Calculations on 2H-SiC in P6_3mc (-1% (10-10) biaxial strain) with r2SCAN+rVV10 yield a volume of 10.1 Å³ per atom. Experiment gives unstrained SiC (P63mc) a volume of 10.34 Å³/atom (diffraction). With MACE-MPA-0 (machine-learned potential), we obtain for barium copper selenide (BaCu2Se2) in I4/mmm (-1.5% (001) biaxial strain) an E_strained − E_unstrained of 2.509 meV/atom and a mean in-plane normal stress in the tension-positive convention of -1.239 GPa. With DFT-PBE, we obtain for LaVBN in P4/nmm a heat of formation of -0.78 eV per atom. With DFT-PBEsol, we obtain for gallium aluminum nitride (GaAl2N3) in I4/mmm a calculated minimum direct band gap of 3.420 eV. In experiments on GaAl2N3 (alloy, P63mc), the band gap is 4.87 eV (film, optical transmittance and reflectance). Calculations on In2ScN3 in P-3m1 with hybrid DFT (HSE06) yield a calculated E_gap of 2.30 eV. With revPBE, we obtain for beta-LiAl in Fd-3m (at 10 GPa) a density of states within about 0.2 eV of the Fermi energy of 0.154 states/eV per atom and an average Fermi velocity of 5.239 10⁵ m/s. Calculations on tungsten hafnium carbide (WHfC2) in P-6m2 with DFT (r2SCAN) yield an ab-plane ρ × λ of 10.94 10⁻¹⁶ Ω m² and a ρ × λ parallel to the c axis of 16.23 10⁻¹⁶ Ω m². With PBEsol on HSE06 bands + spin-orbit coupling, we obtain for AlBN2 in Cm (+1% biaxial strain in the (001) plane) an electron mobility averaged over all directions at room temperature of 147.3 cm2/V·s, an average in-plane electron mobility at room temperature (strain plane) of 172.8 cm2/V·s and a 300 K electron mobility, perpendicular to the plane of strain of 96.20 cm2/V·s. Calculations on iridium nitride (Ir2N) in Fm-3m with MACE-MPA-0 (machine-learned potential) yield a volume of 12.0 Å³ per atom. Calculations on 3R-YCuO2 with PET-OMAD-S (machine-learned potential) yield a single-crystal elastic constant C44 of 36.03 GPa and a Poisson's ratio ν_H in the Hill approximation of 0.309. With PET-OMAD-S (machine-learned potential), we obtain for AlB2-type VB2 a Voigt–Reuss–Hill shear modulus of 234.1 GPa, an E_Hill of 550.4 GPa, a single-crystal elastic constant C11 of 648.9 GPa, a single-crystal elastic constant C12 of 128.0 GPa, a single-crystal elastic constant C13 of 139.2 GPa and a single-crystal elastic constant C33 of 461.9 GPa. Experiment gives it a Young's modulus of 510 GPa. Calculations on yttrium platinum arsenide (YPtAs) in F-43m with DFT (r2SCAN) yield a heat of formation of -1.28 eV per atom.